Hf3S5Se (R3) by r²SCAN+D3(BJ) → CBM effective mass 0.60 m0
ordered Sn0.25Si1.25Ge0.5C (P3m1) by SevenNet-0 (machine-learned potential) → formation energy from the elements 0.24 eV/atom
double perovskite Ba2InTaO6 by r²SCAN → volumetric mass density 7.728 g/cc, average distance from each atom to its closest neighbor 2.197 Å, lattice parameter a 8.305 Å, average In-site bond length (6 nearest neighbors) 2.163 Å [observed: a = 8.281 Å]
Y3GaN (Pm-3m) by GGA-PBEsol → volume per atom 20.7 A^3/atom
LaCaNiCu (Amm2) by GGA-PBEsol → wavenumber of the lowest-lying optical phonon at the Brillouin zone centre (negative if imaginary) 86.46 1/cm, electron-phonon coupling constant λ 0.450, 300 K electron mean free path 4.378 nm
Y2VFeO2Se4 (C2/m) by r²SCAN (remark: doubtful: the cell isn't fully relaxed) → calculated electronic band gap 0.00 eV
Na4OBrI (I4mm) by r²SCAN+rVV10 → calculated lowest direct band-gap energy E_dir 2.721 eV
KCdCl2Br (P4/mmm) by HSE → CBM effective mass 0.24 m0
In3Al2N2As3 (R3m), on the lattice of In3Al2N2P3 by r²SCAN → D(E) averaged from about 0.2 eV below to about 0.2 eV above E_F 0.062 states/eV per atom
Pd5Sn (C2/m) by PET-OMat-S (machine-learned potential) → wavenumber of the lowest-lying optical phonon at the Brillouin zone centre (negative if imaginary) 73.35 1/cm
TeO2 (Fdd2), +2% uniaxial strain along [010], other dimensions held by r²SCAN → strain energy per atom 2.510 meV per atom, tension-positive uniaxial stress 2.848 GPa
In2SeS (R3m) by r²SCAN → bulk elastic modulus 47 GPa
Ti4InC2Se (P-6m2) by r²SCAN → phonon contribution to the basal-plane electrical resistivity at 300 K 14.18 micro-ohm cm, phonon-induced electrical resistivity in the c direction at 300 K 34.00 micro-ohm cm, electron-phonon coupling constant λ 0.138, 300 K electron mean free path 15.34 nm
Zn3SSe2 (P3m1) by HSE → formation energy from the elements -0.88 eV/atom
Co2NiIn3 (C2/m) by PET-OMat-S (machine-learned potential) → volume per atom 16.0 A^3/atom
ordered CuIn0.5Ga0.5S2 (I-42m) by PBEsol+D3(BJ) → CBM effective mass 0.07 m0
IrC2 (Immm), on the lattice of IrB2 by r²SCAN → calculated electronic band gap 0.00 eV
In2GaPAs2 (Imm2) by PET-OMAD-S (machine-learned potential) → bulk elastic modulus 60 GPa
InB4P5 (Imm2) by r²SCAN+SOC → D(E) averaged from about 0.2 eV below to about 0.2 eV above E_F 0.037 states/eV per atom
ordered Hf0.5Ti0.5N (R-3m) by LDA → D(E) averaged from about 0.4 eV below to about 0.4 eV above E_F 0.392 states/eV per atom
Co3Ni (Pm-3m), at 1.5 GPa by HSE → D(E) averaged from about 0.2 eV below to about 0.2 eV above E_F 0.408 states/eV per atom, DOS spin polarization near E_F -37.16 %, largest single-site spin moment (m_max) 2.069 μB
T′-La2CuO4 (I4/mmm), +1% biaxial strain in the (110) plane by r²SCAN+D4 → calculated electronic band gap 0.00 eV
CsInSe (Cmcm) by GGA-PBEsol → G_Hill 8.32 GPa, Young's modulus (Voigt–Reuss–Hill average) 22.13 GPa, polycrystalline Poisson's ratio ν (Hill average) 0.329, longitudinal sound speed in the polycrystalline material 2.527 km s⁻¹, transverse elastic wave velocity in the polycrystal 1.276 km s⁻¹, θ_D from elastic constants 129.7 K
Lu2SiSe (R-3m) by r²SCAN → D(E) averaged from about 0.2 eV below to about 0.2 eV above E_F 0.162 states/eV per atom, mean magnitude of the group velocity on the Fermi surface 5.690 10⁵ m/s, direction-averaged Drude plasma frequency 2.444 eV, intraband plasma frequency ω_p (E ∥ ab) 2.575 eV, ħω_p,c 2.160 eV, orientation-averaged ρλ product 51.25 10⁻¹⁶ Ω m²
AgGaSe2 (P-4m2) by GW (G₀W₀@HSE06) → calculated electronic band gap 1.26 eV [observed: AgGaSe2 (chalcopyrite, I-42d): band gap = 1.83 eV (300 K)]
MoNi (Pmma) by optB88-vdW (remark: without LO-TO splitting) → highest-frequency Γ mode without LO–TO splitting 245 1/cm
Cu2ZnGeTe4 (I-4) by HISS+SOC → calculated lowest direct band-gap energy E_dir 0.981 eV
PtPdCu2 (Fm-3m) by r²SCAN → D(E) averaged from about 0.2 eV below to about 0.2 eV above E_F 1.118 states/eV per atom, mean magnitude of the group velocity on the Fermi surface 2.289 10⁵ m/s
bct In by GGA-PBEsol → bulk resistivity at room temperature 7.4 micro-ohm cm [observed: resistivity = 8.37 μΩ cm (body-centred tetragonal, 293 K)]
ordered In1.5Ga0.5NAs (Cmm2) by r²SCAN → transverse elastic wave velocity in the polycrystal 2.490 km s⁻¹, θ_D from elastic constants 305.8 K
V5RhSi2 (P-4m2) by r²SCAN → phonon contribution to the basal-plane electrical resistivity at 300 K 44.68 micro-ohm cm, phonon-induced electrical resistivity in the c direction at 300 K 40.87 micro-ohm cm, electron-phonon coupling constant λ 0.590, 300 K electron mean free path 2.755 nm
La3ZnCd (Cmcm) by r²SCAN+SOC → volume per atom 30.2 A^3/atom